DFT results

formula  symmetry  system  experiment  theory  remark  result
Pb2TlRbF6  No. 99  -  -  HSEsol  -  theoretical smallest direct band-gap energy Eg,dir 3.54 eV; density ρ 6.95 g/cm^3
Sn2GaCsTe6  No. 1  -  -  r2SCAN+rVV10  -  theoretical smallest direct band-gap energy Eg,dir 1.35 eV
Li2SiAs2  No. 19  -  -  HSE06  -  theoretical smallest direct band-gap energy Eg,dir 1.96 eV
ordered Ge0.5Si0.5F4  No. 88  -  -  HSE06  -  theoretical smallest direct band-gap energy Eg,dir 8.66 eV
CuCaN  No. 131  -  -  PBE  -  theoretical smallest direct band-gap energy Eg,dir 0.36 eV
LuPmO3  No. 161  -  -  HSE06  4f levels left out  theoretical smallest direct band-gap energy Eg,dir 5.62 eV
CaBiWO4(AsO4)  I-4  -  -  HSE06  -  theoretical smallest direct band-gap energy Eg,dir 4.40 eV; theoretical band gap with SOC 3.74 eV; density ρ 6.92 g/cm^3; energy above the convex hull of competing phases 18 meV per atom
Cs4Au2(CN)Cl  R3m  -  -  HSE06  -  theoretical smallest direct band-gap energy Eg,dir 3.98 eV
Ba2CdTeO6  Fm-3m  -  Ba2CdTeO6 (I4/m): band gap = 3.3 eV (powder, diffuse reflectance)  HSE06  -  theoretical smallest direct band-gap energy Eg,dir 2.87 eV
Ba2TeSe3  C2  -  -  HSE06  -  theoretical smallest direct band-gap energy Eg,dir 1.64 eV
Ta3SrAg3O10  No. 42  -  -  r2SCAN  -  theoretical smallest direct band-gap energy Eg,dir 1.93 eV
BaN3Cl  No. 11  -  -  HSE06  -  theoretical smallest direct band-gap energy Eg,dir 5.54 eV
Ca2MgMoO6  P21/c  -  -  r2SCANh  -  theoretical smallest direct band-gap energy Eg,dir 3.88 eV; density ρ 4.31 g/cm^3; energy above the convex hull of competing phases 4 meV per atom
strontium magnesium fluoride (SrMgF4)  No. 63  -  density = 3.9 g/cm³ (X-ray density, X-ray powder diffraction)  PBE0  -  theoretical smallest direct band-gap energy Eg,dir 9.37 eV; density ρ 3.76 g/cm^3; energy above the convex hull of competing phases 57 meV per atom
Cd2(CO3)(SeO3)  P21/m  -  -  HSE06  -  theoretical smallest direct band-gap energy Eg,dir 4.85 eV
iron oxyfluoride (FeOF)  No. 14  -  FeOF (rutile, P42/mnm): density = 4.56 g/cm³ (X-ray density, X-ray cell)  HSE06  -  theoretical smallest direct band-gap energy Eg,dir 4.17 eV; density ρ 4.12 g/cm^3
LiGeSiN3  No. 9  -  -  r2SCAN  -  theoretical smallest direct band-gap energy Eg,dir 4.84 eV
PbTl2Sb2O5  No. 44  -  -  HSE06  -  theoretical smallest direct band-gap energy Eg,dir 2.41 eV
ZnCaO2  No. 141  -  -  HSE06  -  theoretical smallest direct band-gap energy Eg,dir 4.61 eV; density ρ 4.82 g/cm^3; energy above the convex hull of competing phases 98 meV per atom
lithium ferrite (LiFe5O8)  No. 216  -  -  r2SCAN  -  theoretical smallest direct band-gap energy Eg,dir 1.33 eV
ZnKAs  No. 187  -  -  HSE06  -  theoretical smallest direct band-gap energy Eg,dir 1.17 eV
V2BeO6  No. 96  -  -  HSE06  -  theoretical smallest direct band-gap energy Eg,dir 4.22 eV
lithium indium diselenide (LiInSe2)  No. 21  spin-restricted  LiInSe2 (Pna21): band gap = 2.83 eV (298 K)  r2SCAN  -  theoretical smallest direct band-gap energy Eg,dir 1.83 eV
TaCuSe2  No. 186  -  -  HSE06  -  theoretical smallest direct band-gap energy Eg,dir 1.52 eV